{"formula": "NaRa2O6Br", "sg": "Fm-3m, no. 225", "case": "-1.5% (001) biaxial strain", "xc": "DFT-r2SCAN", "theoretical smallest direct gap [eV]": 1.336}
{"formula": "HfAuIn", "sg": "F-43m, no. 216", "xc": "MN12-SX", "theoretical smallest direct gap [eV]": 1.323}
{"formula": "tetraarsenic pentasulfide (As4S5)", "sg": "P2_1, no. 4", "xc": "r2SCAN+D3(BJ)-ATM", "theoretical smallest direct gap [eV]": 2.070}
{"formula": "Al2TeS4", "sg": "C2/m, no. 12", "case": "same cell size and shape as Ga2TeS4", "xc": "HSE06+D3", "theoretical smallest direct gap [eV]": 2.728}
{"formula": "gallium tantalate (GaTaO4)", "sg": "F-43m, no. 216", "xc": "MS-B86bl", "theoretical smallest direct gap [eV]": 5.386}
{"formula": "double perovskite Ba2ScNbO6", "case": "at 16 GPa", "xc": "DFT-HSE06", "theoretical smallest direct gap [eV]": 4.386}
{"formula": "Na2LiTlI4", "sg": "Cmmm, no. 65", "case": "-0.5% (010) biaxial strain", "xc": "DFT-HSE06", "theoretical smallest direct gap [eV]": 4.042}
{"formula": "defect chalcopyrite magnesium gallium selenide", "xc": "DD-r2SCANH", "theoretical smallest direct gap [eV]": 3.408, "experiment": "band gap 2.96 eV (defect chalcopyrite-like, tetragonal, powder, 300 K, UV-Vis-NIR diffuse reflectance)"}